* trigonal GaAlAs2 (P3m1), using the GaAlP2 cell parameters: PBEsol Hill-averaged shear modulus GH 38.24 GPa, isotropic Young's modulus in the Voigt–Reuss–Hill (VRH) scheme 103.3 GPa, c11 171.1 GPa, c12 95.06 GPa, c13 74.15 GPa
* tetragonal Sr2HfZrO6 (P4/mmm): PBE volume per atom 14.4 Å^3/atom
* orthorhombic TiO2 (Pnma), (001) plane strained biaxially by +3%: LDA reciprocal of the direction-averaged inverse hole effective mass 1.832 mₑ; vs experimental value: unstrained TiO2 (anatase, I41/amd): hole mass = 0.8 m_e
* rock-salt CdS (Fm-3m), +3% biaxial strain in the (001) plane: PBEsol volumetric mass density 5.847 g cm⁻³, mean nearest-neighbour (NN) spacing 2.647 Å, shortest Cd–neighbor distance in the first coordination shell 2.647 Å, distance from Cd to its farthest first-shell neighbor 2.784 Å, out-of-plane strain normal to (001) -2.061 %; vs experimental value: unstrained CdS (phase not stated): density = 4.82 g/cm³ (single crystal, hexagonal, class 6mm)
* tetragonal Ga3InN4 (I4/mmm): MACE-MPA-0 (machine-learned potential) (remark: without LO-TO splitting) highest-frequency Γ mode without LO–TO splitting 568 cm-1
* GeSe, isolated sheet: PET-OMat-S (machine-learned potential) (remark: doubtful: it relaxed to a cell whose proportions differ from the given one's by over 8%; without LO-TO splitting) highest-frequency Γ mode without LO–TO splitting 232 cm-1
* tetragonal Mg2Zn3O5 (I-4m2): LDA volume per atom 11.6 Å^3/atom
* WSeS, isolated sheet: PBE (remark: doubtful) electron affinity (EA) 3.36 eV
* rhombohedral Sb (R-3m): PBE volume per atom 31.8 Å^3/atom; vs experimental value: volume = 30.20 Å³/atom (diffraction)
* tetragonal Sr2HfTiO6 (P4/mmm): r²SCAN0 (remark: doubtful: it includes the strain energy of another functional's geometry) energy relative to the Pmm2 ordering -1.187 meV per atom
* cubic Cr3Si (Fm-3m): PBE (remark: doubtful) density of states N(E) averaged over approximately EF ± 0.2 eV 0.724 states/eV per atom, mean magnitude of the group velocity on the Fermi surface 2.549 10⁵ m/s, spin polarization P close to the Fermi level -32.34 %, largest local magnetic moment (spin contribution) 1.275 μB
* trigonal AlYO3 (P3m1), (0001) plane strained biaxially by +1%: GW (G₀W₀@PBE) theoretical smallest valence-to-conduction band gap at the same k-point 4.540 eV